crystal, symmetry, system, theory, remark, result, experimental value
AlPtTcTi, F-43m, -, r²SCAN, -, formation energy from the elements -0.95 eV atom⁻¹, -
Zn2PbTl2S4, C2/m, -, SevenNet-l3i5 (machine-learned potential), -, formation energy from the elements -0.56 eV atom⁻¹, -
CsRb2Ag3As2, R-3m, "-4.5% biaxial strain in the (0001) plane, other dimensions held", LAK, -, average electron effective mass 0.29 m_e, -
CuLi8, I4/mmm, +2% (100) biaxial strain, r²SCAN, doubtful, mean atomic volume 18.1 Å³/atom, -
Mo3Ta2C2N3, P3m1, -, r²SCAN, -, formation energy from the elements -0.66 eV atom⁻¹, -
pyrite-type manganese ditelluride, -, -, rev-vdW-DF2, -, theoretical band gap Eg 0.00 eV, -
lithium perrhenate, I41cd, -, PBE0, -, mean atomic volume 15.2 Å³/atom, LiReO4 (P-1): volume 14.47 Å³/atom (diffraction)
Ga3BN3P, Cm, 9 GPa, r²SCAN, -, a-axis length 11.74 Å; b-axis lattice constant 3.138 Å; c 5.512 Å; ρ 5.402 g/cm³; average nearest-neighbor distance ⟨dNN⟩ 1.806 Å; shortest P–neighbor distance in the first coordination shell 1.912 Å, -
NpP, Fm-3m, -, r2SCAN-L, -, formation energy from the elements -1.35 eV atom⁻¹, -
Ti2Si2CrC5, P3m1, -, PBEsol+DMFT, -, largest persistent d-electron local moment in the paramagnet 1.849 Bohr magnetons; largest instantaneous d-shell magnetic moment 2.454 Bohr magnetons, -
GaFeV, I4mm, -, HSE, -, formation energy from the elements 0.22 eV atom⁻¹, -
Co3Si, P63/mmc, +3% axial strain in the [0001] direction, GGA-PBEsol, -, mean atomic volume 10.3 Å³/atom, -
Bi4Sc5S, I4/mmm, -, HSE, -, formation energy from the elements -1.03 eV atom⁻¹, -
SnSrP2O8, C2/m, -, SevenNet-l3i5 (machine-learned potential), -, lowest optical-branch frequency at the BZ center (negative for an imaginary mode) -28.59 cm-1, -
PtTa2SiGe, I4/m, -, HSEsol, -, "near-Fermi-level density of states (DOS, window half-width ≈ 0.4 eV) 0.388 states/eV per atom", -
C2H4Sb4, Cc, -, r2SCAN+D3(BJ), -, a-axis length 6.785 Å; b-axis lattice constant 15.93 Å; c 7.483 Å; ρ 4.286 g/cm³; average nearest-neighbor distance ⟨dNN⟩ 1.664 Å; conventional unit cell angle β 99.18 deg, -
Ag2PtY3, P4/mmm, -, r²SCAN, -, formation energy from the elements -0.68 eV atom⁻¹, -
GaAu2Mg, P63/mmc, +1.5% (11-20) biaxial strain, GGA-PBEsol, -, "near-Fermi-level density of states (DOS, window half-width ≈ 0.2 eV) 0.218 states/eV per atom; elastic strain energy 3.206 meV/atom; direction-averaged in-plane stress σip (positive for tension) 2.019 GPa", -
LaPdIn2Si, I4mm, -, PET-OMat-S (machine-learned potential), -, mean atomic volume 22.8 Å³/atom, -
antifluorite magnesium germanide, Fm-3m, +2% axial strain in the [001] direction, HSE, -, theoretical band gap Eg 0.47 eV, unstrained Mg2Ge (Fm-3m): band gap 0.57 eV (optical indirect gap)
TiErSi, P4/nmm, +2.4% (110) biaxial strain, GGA-PBEsol, -, a-axis length 4.009 Å; c 7.708 Å; ρ 6.524 g/cm³; average nearest-neighbor distance ⟨dNN⟩ 2.753 Å; shortest Si–neighbor distance in the first coordination shell 2.677 Å; longest Si–neighbour distance in the first coordination sphere 3.332 Å, unstrained TiErSi (P4/nmm): a = 4.003 Å (powder X-ray diffraction)
tricalcium silicate, I4/mcm, -, r²SCAN, doubtful, hole effective mass (harmonic mean over directions) 1.287 m_e, -
AgTa2, Fmmm, -, MACE-MPA-0 (machine-learned potential), -, shear modulus (VRH average) 57.34 GPa; aggregate Young's modulus Y (VRH) 154.2 GPa; Poisson's ratio (Voigt–Reuss–Hill average) 0.344; longitudinal wave velocity of the polycrystalline aggregate 4.106 km/s; polycrystalline transverse sound velocity 2.000 km/s; Debye temperature (elastic) 254.6 K, -
Pd4Ag, R-3m, +2% uniaxial strain along [11-20], DFT-LDA, "doubtful: the average over energy may be far from the value at the Fermi level itself, and can even change the other way", "near-Fermi-level density of states (DOS, window half-width ≈ 0.2 eV) 1.718 states/eV per atom", -
VW3Se8, P-6m2, -0.8% (10-10) biaxial strain, rev-vdW-DF2, -, magnetic moment per atom 0.07 μB/atom, -
ZrTeFI, R3m, -, rVV10, without LO-TO splitting, highest-frequency Γ mode without LO–TO splitting 299 cm-1, -
BiMgBaF, P4/nmm, -, PBE0, -, theoretical minimum vertical band gap 2.235 eV, "band gap 0.9 eV (LaOAgS-type (1111) tetragonal, powder, diffuse reflectance)"
In2GaYN4, Amm2, -, PET-OMat-S (machine-learned potential), -, lowest optical-branch frequency at the BZ center (negative for an imaginary mode) 84.12 cm-1, -
AlLiC, P63/mmc, -, PET-OMAD-S (machine-learned potential), -, B0 74 GPa, -
silver dicyanamide, Pnma, -, r²SCAN, -, mean atomic volume 14.5 Å³/atom, volume 14.53 Å³/atom (diffraction)
W2AgTe4, P3m1, -, r2SCAN+rVV10, -, "near-Fermi-level density of states (DOS, window half-width ≈ 0.2 eV) 0.199 states/eV per atom", -
AlGeS3, P-31m, in the unit cell of InGeS3, PET-OMAD-S+D3(BJ) (machine-learned potential), "doubtful: a control may not isolate what it is meant to, or may not be quite as described", elastic tensor component C44 4.36 GPa, -